How well do first-principles methods describe HfGa2 (I41/amd)?

Lattice constant a: calculated: PBEsol 4.006 Å | lab: 4.046 Å (HfGa2 type); 4.041 Å (polycrystal, X-ray powder diffraction)
Volume: calculated: PET-OMAD-S (machine-learned potential) 16.95 Å³/atom; PBE 17.65 Å³/atom; r²SCAN 17.18 Å³/atom; PBEsol 16.86 Å³/atom | lab: 17.36 Å³/atom (diffraction)
Lattice constant c: calculated: PBEsol 25.21 Å | lab: 25.438 Å (polycrystal, X-ray powder diffraction); 25.446 Å (HfGa2 type)